First-principles data

Crystal & Space group & Theory & Calculated VBM–CBM gap [eV] & measured \\
\hline
K2MgTe2 & Ibam & r2SCAN+rVV10 & 2.96 & - \\
AlO3Y & Pnma & HSE06 hybrid DFT & 7.35 & - \\
cubic perovskite FeO3Sr & Pm-3m & HSE06 hybrid DFT & 0.00 & FeO3Sr (Pm-3m): band gap = 0.0 eV (film, ellipsometry) \\
Ga2S5 & C2/c & HSE06+D3 & 2.55 & - \\